- rhombohedral PtNi4 [R-3m, #166]: PET-OMat-S (machine-learned potential) (remark: without LO-TO splitting) highest Γ-point phonon frequency 283 cm⁻¹
- cubic BaGd [Pm-3m, #221]: PBE average band velocity magnitude at EF 1.943 10⁵ m/s, maximum local spin moment 7.102 Bohr magnetons
- KHgSb [P63/mmc]: SevenNet-l3i5+D3(BJ) (machine-learned potential) (remark: doubtful: it relaxed to a cell whose proportions differ from the given one's by over 8%) formation enthalpy -0.38 eV/atom
- orthorhombic V2GeO [Cmmm, #65]: PBEsol formation enthalpy -0.84 eV/atom
- trigonal ordered Hg0.5Zn0.5Se [P3m1, #156]: LAK electron band mass 0.05 m_0
- tetragonal MgGa2GeN4 [I-4, #82], +3% (110) biaxial strain: PBEsol computed band-gap energy 1.40 eV
- monoclinic NbWS2Se2 [Pm, #6]: PBE+D3(BJ) electronic DOS in a window of about ±0.4 eV centered on the Fermi energy 0.380 states/eV per atom
- MoSTe [R3m], -2.4% biaxial strain in the (0001) plane: HSE06@PBE computed minimum direct band gap 1.766 eV
- MoSi2-type OsAl2, +0.8% (001) biaxial strain: PBEsol (remark: without LO-TO splitting) highest Γ-point phonon frequency 464 cm⁻¹
- rhombohedral PtAuZn2Ge2 [R3m, #160]: LDA electronic DOS in a window of about ±0.2 eV centered on the Fermi energy 0.341 states/eV per atom
- tetragonal Ag2BC2 [I4/mmm, #139]: SevenNet-l3i5 (machine-learned potential) G_VRH 11.86 GPa, Young's modulus E in the Hill approximation 34.23 GPa, elastic stiffness coefficient c11 145.6 GPa, elastic stiffness coefficient c12 133.1 GPa, elastic stiffness coefficient c13 62.44 GPa, elastic stiffness coefficient c33 126.5 GPa
- rock-salt magnesium telluride, under 3 GPa: PBE+D3 volume 24.5 Å^3/atom; vs measured: MgTe (P63mc) at ambient pressure: volume = 33.00 Å³/atom (diffraction)
- titanium(IV) selenide (TiSe2), 2D sheet: HSE06 (remark: doubtful: this k-mesh is coarse for a metal) electron work function 5.13 eV
- orthorhombic Ba2InSbSe5 [Cmc21, #36], uniaxially strained by +0.75% along [001]: PBE+D3(BJ) computed minimum direct band gap 1.275 eV
- trigonal MgZnPI [P3m1, #156], +0.8% (0001) biaxial strain: HSE06 computed minimum direct band gap 1.699 eV
- Mg2SiO4 [P-3m1], +3% biaxial strain in the (10-10) plane: rigid-ion Morse (force field) (remark: without LO-TO splitting) highest Γ-point phonon frequency 876 cm⁻¹; vs measured: unstrained Mg2SiO4 (spinel, Fd-3m): highest zone-centre phonon = 837 cm⁻¹ (powder, micro-Raman)